First-principles data

## 2H-WSe2 (P63/mmc), +1.5% biaxial strain in the (0001) plane
evGW@r²SCAN results
computed smallest direct gap: 1.881 eV
measured: unstrained WSe2 (2H, P63/mmc): smallest direct gap 1.73 eV

## Al2As5Ga2In (Cm)
GW (G0W0@HSE06) results
computed smallest direct gap: 1.935 eV

## AlBCu2Se4 (I-4), +3% uniaxial strain along [001]
evGW0@PBEsol results
computed smallest direct gap: 2.387 eV

## α-Sn, +1.5% biaxial strain in the (001) plane
hybrid DFT (HSE06) results
remark: doubtful
computed smallest direct gap: 0.251 eV
measured: unstrained Sn (α, Fd-3m): band gap 0.0 eV (300 K)

## GeSi5 (Imm2)
sX-LDA results
computed smallest direct gap: 1.293 eV

## BrCl4IK2S (I4)
DFT (LDA) results
computed smallest direct gap: 1.792 eV

## Cl4Cs2Mg (I4/mmm)
MN12-SX results
computed smallest direct gap: 5.663 eV

## BrO6PdRb (P312), on the lattice of CsPdO6Br
evGW0@PBEsol results
computed smallest direct gap: 3.443 eV

## LiC2HO2 (P-1), +3% uniaxial strain along [100]
hybrid DFT (HSE06) results
remark: doubtful: the step to a band edge, which was taken from another method's bands, may not hold here
computed smallest direct gap: 4.718 eV

## LaRbSe2 (R-3m)
GW (G0W0@PBEsol) results
computed smallest direct gap: 3.866 eV

## wolframite-type ScNbO4 (P2/c)
hybrid DFT (HSE06) results
computed smallest direct gap: 5.173 eV
measured: band gap 4.8 eV (monoclinic wolframite-type, powder, UV-vis diffuse reflectance)

## BeSeTeZn (R3m), +1.5% uniaxial strain along [1-100]
TASK results
computed smallest direct gap: 2.647 eV

## LiNbO6S (R3)
DD-RSH-CAM results
computed smallest direct gap: 4.959 eV

## La4Se3SCl4 (Pm), +2.4% biaxial strain in the (001) plane, other dimensions held
hybrid DFT (HSE06) results
computed smallest direct gap: 2.318 eV

## AlAs2Ga3Sb2 (P3m1)
hybrid DFT (HSE06) results
computed smallest direct gap: 0.251 eV

## HZnOF (Pnma)
MN12-SX results
computed smallest direct gap: 4.584 eV

## MgCd5Te6 (C222), +1.5% shear strain between [010] and [001]
DD-r²SCANH results
computed smallest direct gap: 2.135 eV

## rock-salt MgS (Fm-3m)
DFT (r2SCAN) results
computed smallest direct gap: 4.660 eV

## PbCd3Se2S2 (C2), +4.5% shear strain between [001] and [010]
B3LYP results
computed smallest direct gap: 3.060 eV

## Li2NaP (R3m)
DFT-PBEsol results
computed smallest direct gap: 0.514 eV

## Al3N2P (Imm2), +1.6% biaxial strain in the (001) plane
TASK results
computed smallest direct gap: 0.613 eV

## Al3GaN6Sc2 (P3m1)
DFT (r2SCAN) results
computed smallest direct gap: 1.823 eV

## Al4As3P (Amm2), at 2 GPa
PBEsol+D3 results
computed smallest direct gap: 1.292 eV

## AsClSe (P3m1), +3% biaxial strain in the (0001) plane
vdW-DF-C09 results
computed smallest direct gap: 0.860 eV